According to PBEsol, AuSb3O6 (P2/m) (remark: doubtful: the gap is so narrow that the bands may be inverted) has a hole effective mass (harmonic mean over directions) of 1.692 m_0. At the r2SCAN level, AlSn2NbO6 (Amm2, #38) shows a theoretical density of 5.990 g/cm³, an average nearest-neighbor distance ⟨d_NN⟩ of 1.935 Å, a unit-cell edge length a of 7.684 Å, a b lattice parameter of 5.667 Å, a cell length c of 5.772 Å and a mean distance between the tin site and the 2 closest atoms of 2.242 Å. At the r2SCAN level, Ru3Ge (Fm-3m) shows a magnetic moment per atom of 0.79 μ_B/atom. According to DD-r2SCANH, NaTaF6 (sodium hexafluorotantalate) (Fm-3m, #225) (+3% biaxial strain in the (111) plane) has a calculated lowest direct bandgap of 13.09 eV. At the rev-vdW-DF2 level, Ge2AlTaO6 (R-3, #148) (R-3 order with 100% unlike pairs) shows an enthalpy of formation of -2.36 eV/atom. At the MACE-MPA-0 (machine-learned potential) level, CsBaI3 (Cmcm, #63) shows a lowest optical-branch frequency at the BZ center (negative for an imaginary mode) of 20.54 cm⁻¹. At the PBE0 level, In5Ga2ScN8 (P3m1, #156) shows a calculated lowest direct bandgap of 1.946 eV. According to PBEsol, Co2CuSn (Fm-3m, #225) has a lowest optical-branch frequency at the BZ center (negative for an imaginary mode) of 192.8 cm⁻¹. According to rSCAN, Ru2Al3 (I4/mmm, #139) (-1.5% uniaxial strain along [100]) (remark: doubtful: the average over energy may be far from the value at the Fermi level itself, and can even change the other way) has an electronic density of states near the Fermi level (within about 0.2 eV) of 0.240 states/eV per atom. Measurements on unstrained NbSe2 (P63/mmc) find a volume of 21.44 Å³/atom (diffraction). According to optB88-vdW, 2H-NbSe2 (P63/mmc) (+1.5% uniaxial strain along [1-100]) has a volume per atom of 23.2 A^3/atom. According to PBEsol, CsKInBi (R3m) (at 0.5 GPa) has a hole effective mass (harmonic mean over directions) of 0.633 m_0. According to SevenNet-l3i5 (machine-learned potential), Ru2MoCrN4 (P-6m2, #187) (remark: without LO-TO splitting) has a maximum zone-center phonon frequency (no LO-TO splitting) of 759 cm⁻¹. According to OFR2, SnPt2Se6 (C2/m) has a hole effective mass (harmonic mean over directions) of 0.481 m_0. At the MACE-MPA-0 (machine-learned potential) level, TiCo3 (Fm-3m, #225) shows an enthalpy of formation of -0.14 eV/atom. At the vdW-DF3-opt1 level, SrRu2Se6 (P-31m, #162) shows a volume per atom of 22.3 A^3/atom. At the mBJ level, MgWN2 (P63/mmc) (+2% biaxial strain in the (0001) plane, other dimensions held) shows a calculated lowest direct bandgap of 1.884 eV. At the PBEsol+DMFT level, Co3Ag2Cu2 (Cm, #8) (at 15 GPa) shows a maximum long-time d-shell magnetic moment in the paramagnetic phase of 1.008 μ_B, a maximum instantaneous local moment of a d shell of 1.629 μ_B and a quasiparticle mass enhancement factor m*/m_b of 2.694. According to r2SCAN, UReB3 (P63/mmc) (+3.6% biaxial strain in the (0001) plane) has a lowest optical-branch frequency at the BZ center (negative for an imaginary mode) of 120.8 cm⁻¹. In experiments on CoPd (Fm-3m) at ambient pressure, the saturation moment per atom is 1.16 μB (extrapolated to 0 K and infinite field, magnetic induction). At the LDA level, CoPd (R-3m) (at 12 GPa) shows a magnetic moment per atom of 1.05 μ_B/atom. At the r2SCAN+rVV10 level, Ni2AuAl4 (R-3m, #166) shows an enthalpy of formation of -0.36 eV/atom. According to SCAN+rVV10, Ta3W2Ni (Cmmm, #65) has an electronic density of states near the Fermi level (within about 0.2 eV) of 0.858 states/eV per atom. According to r2SCAN, K2Ag2CuPdS4 (Cm, #8) (on the lattice of K2Na2CuPdS4) (remark: doubtful: a control may not isolate what it is meant to, or may not be quite as described) has an average nearest-neighbor distance ⟨d_NN⟩ of 2.536 Å and an average Ag-site bond length (first coordination sphere) of 2.872 Å. According to LDA, VTe3 (Cmcm) (at 1 GPa) has an electronic density of states near the Fermi level (within about 0.2 eV) of 0.516 states/eV per atom. According to GW (G₀W₀@r2SCAN), Al3AsS3 (Cm) has an E_onset (α = 10 μm⁻¹) of 4.861 eV, a R(589 nm) of 15.80 %, an optical constant n at 589 nm of 2.319, a k (589 nm) of 0.000, an optical constant n at 193 nm of 3.276 and a k (193 nm) of 1.459.